{"formula": "Cd3Zn5S4Se4", "sg": "P3m1", "case": "at 4 GPa", "xc": "PET-OMAD-S (machine-learned potential)", "average volume per atom [Å³/atom]": 21.5}
{"formula": "Co5Lu", "sg": "#191", "xc": "r2SCAN meta-GGA", "average volume per atom [Å³/atom]": 13.4}
{"formula": "BaMoSe3", "sg": "P63/mmc", "case": "at 4 GPa", "xc": "MACE-MPA-0 (machine-learned potential)", "average volume per atom [Å³/atom]": 23.6}
{"formula": "β-CuCNS", "sg": "R3m", "case": "+0.8% uniaxial strain along [11-20]", "xc": "MACE-MPA-0 (machine-learned potential)", "average volume per atom [Å³/atom]": 18.0, "lab value": "unstrained CuCNS (Pbca): volume = 16.53 Å³/atom (diffraction)"}
{"formula": "CdPt5Si", "sg": "#123", "xc": "DFT (PBEsol)", "average volume per atom [Å³/atom]": 15.6}
{"formula": "V3Zn2", "sg": "I4/mmm", "case": "+1.5% uniaxial strain along [110]", "xc": "N12", "average volume per atom [Å³/atom]": 13.2}
{"formula": "Br", "sg": "Cmce", "xc": "HSE06+D3", "average volume per atom [Å³/atom]": 35.6, "lab value": "volume = 32.25 Å³/atom (80 K, diffraction)"}
{"formula": "TiAl2", "sg": "I41/amd", "case": "+3% biaxial strain in the (001) plane", "xc": "r2SCAN meta-GGA", "average volume per atom [Å³/atom]": 16.3, "lab value": "unstrained TiAl2 (Cmmm): volume = 16.09 Å³/atom (diffraction)"}
{"formula": "ordered Mo0.5W0.5B2", "sg": "#166", "case": "R-3m order with 14% unlike pairs", "xc": "DFT (PBEsol)", "average volume per atom [Å³/atom]": 9.0}
{"formula": "FeTi2S4", "sg": "F-43m", "xc": "DFT (PBEsol)", "average volume per atom [Å³/atom]": 17.2}
{"formula": "Bi2CaHg2Na2", "sg": "#166", "xc": "HSE06 hybrid DFT", "average volume per atom [Å³/atom]": 30.3}
{"formula": "N", "sg": "#2", "case": "at 3 GPa", "xc": "r2SCAN+D3(BJ)", "average volume per atom [Å³/atom]": 14.6}
{"formula": "O6PbSn2Sr", "sg": "#125", "xc": "HSE06 hybrid DFT", "average volume per atom [Å³/atom]": 13.3}
{"formula": "La3TiO", "sg": "Pm-3m", "xc": "DFT (PBEsol)", "average volume per atom [Å³/atom]": 24.4}
{"formula": "Co2Cu3Ni6Ru4", "sg": "#12", "xc": "DFT (PBEsol)", "average volume per atom [Å³/atom]": 11.5}
{"formula": "CdZnS2", "sg": "P4/mmm", "xc": "DFT-LDA", "average volume per atom [Å³/atom]": 17.3}
{"formula": "AlAsGaN", "sg": "#25", "case": "Pmm2 order with 22% unlike pairs", "xc": "r2SCAN meta-GGA", "average volume per atom [Å³/atom]": 16.0}
{"formula": "BiIrTi6", "sg": "#200", "case": "at 3 GPa", "xc": "HISS", "average volume per atom [Å³/atom]": 16.4}
{"formula": "Cs2Cu2Te4Zr", "sg": "#3", "case": "C222 order with 100% unlike pairs", "xc": "PET-OMAD-S (machine-learned potential)", "average volume per atom [Å³/atom]": 32.3}
{"formula": "MnS4Sn", "sg": "#10", "case": "no spin", "xc": "r2SCAN+rVV10", "average volume per atom [Å³/atom]": 18.7}
{"formula": "Pt2SSe5Sn", "sg": "#156", "xc": "rev-vdW-DF2", "average volume per atom [Å³/atom]": 22.0}
{"formula": "Ge3Si", "sg": "P21/m", "case": "+2% biaxial strain in the (001) plane", "xc": "Tersoff (force field)", "average volume per atom [Å³/atom]": 22.6}
{"formula": "Fe3RuTa4", "sg": "#123", "xc": "DFT (PBEsol)", "average volume per atom [Å³/atom]": 14.4}
{"formula": "AgCa4Mg3Sr4", "sg": "#1", "case": "at 1 GPa", "xc": "r2SCAN meta-GGA", "remark": "doubtful: the cells may differ in a second way, such as a distortion that only some of them made, so their differences needn't come from the stated change", "average volume per atom [Å³/atom]": 36.5}